First-principles data

| Formula | Space group | Case | Method | Remark | Result | measured |
|---|---|---|---|---|---|---|
| hexagonal ordered Hf₀.₅Zr₀.₅Pd₂In | P-6m2 | (11-20) surface, 11.2 Å slab | DFT (PBEsol) | - | density of states within about 0.2 eV of the Fermi energy 0.732 states/eV per atom | - |
| orthorhombic Al₃MnV₁₂ | Pmmm | v_V⁰ (site 2 of 5), 32-atom supercell | DFT (PBEsol) | - | density of states within about 0.4 eV of the Fermi energy 1.079 states/eV per atom | - |
| monoclinic Pd₈MgCa₃ | Cm | Cᵢ⁰, 36-atom supercell | r2SCAN meta-GGA | - | maximum change in position of a host atom 0.492 Å | - |
| monoclinic Ge₇SSe₂Te₄ | Cm | Ge_Te⁰ (site 4 of 4), pure-element reservoirs, 42-atom supercell | HSE06 hybrid DFT | doubtful: it includes the strain energy of another functional's geometry | formation energy 1.64 eV | - |
| triclinic ordered Ge₀.₄Si₀.₆C | P1 | Bi_Ge (next to 1 C), substituted fraction x = 1/8 | r2SCAN meta-GGA | - | lattice parameter a 3.036 Å; unit-cell edge length b 4.511 Å; lattice parameter c 8.701 Å; average distance from the dopant atom to the nearest neighboring atom 2.405 Å; relative change in mean atomic volume 1.984 % | - |
| orthorhombic GaFe₂Mn | Immm | - | DFT (PBEsol) | - | softest optical mode frequency at q = 0 (negative if unstable) 118.7 cm^-1 | - |
| tetragonal TaSiTe | P4/nmm | Se_Te, substituted fraction x = 1/8 | r2SCAN+rVV10 | - | density of states within about 0.4 eV of the Fermi energy 0.401 states/eV per atom | - |
| orthorhombic Al₆CuCo₅ | Cmmm | Mn_Co (site 3 of 3), with 20% manganese | DFT (PBEsol) | - | density of states within about 0.4 eV of the Fermi energy 0.581 states/eV per atom; spin polarization near the Fermi level 2.68 %; maximum site-projected spin moment 0.195 Bohr magnetons | - |
| zinc blende boron arsenide | - | Ni_B, substituted fraction x = 1/27 | DFT-LDA | doubtful | net μ_spin per cell 0.000 Bohr magnetons; maximum site-projected spin moment 0.000 Bohr magnetons | - |
| tetragonal MnCoCaGe₂ | I-4m2 | V_Co⁰, 25-atom supercell | DFT (PBEsol) | - | density of states within about 0.4 eV of the Fermi energy 0.593 states/eV per atom; spin polarization near the Fermi level -16.66 %; net μ_spin per cell 12.41 Bohr magnetons; maximum site-projected spin moment 2.404 Bohr magnetons | - |
| perovskite SrHfS3 | Pnma | - | HSE06 hybrid DFT | - | computed band gap 2.32 eV | - |
| Mn4Rh8AlSi3 | Pm-3m | - | DFT (PBEsol) | - | magnetic moment 1.14 Bohr magnetons per atom | - |
| cubic Ir₃V | Pm-3m | - | r2SCAN meta-GGA | - | lattice parameter a 3.809 Å | a = 3.81 Å (diffraction) |
| monoclinic ordered Cd₀.₈Zn₀.₂Se₀.₂Te₀.₈ | Cm | V_Te⁰ (site 1 of 4), pure-element reservoirs, 30-atom supercell | DFT-LDA | doubtful: it includes the strain energy of another functional's geometry | formation energy 3.11 eV | - |
| monoclinic Bi₃Sc₂SbTe₉ | Cm | Zr_Bi (site 1 of 3), with 16.7% zirconium | SCAN | - | net μ_spin per cell 1 Bohr magnetons; maximum site-projected spin moment 0.561 Bohr magnetons | - |
| NbCoAl | Amm2 | neutral Nb vacancy (next to 5 Al, 7 Co and 4 Nb), 36-atom cell, from the pure elements | r2SCAN meta-GGA | - | formation energy 2.98 eV | - |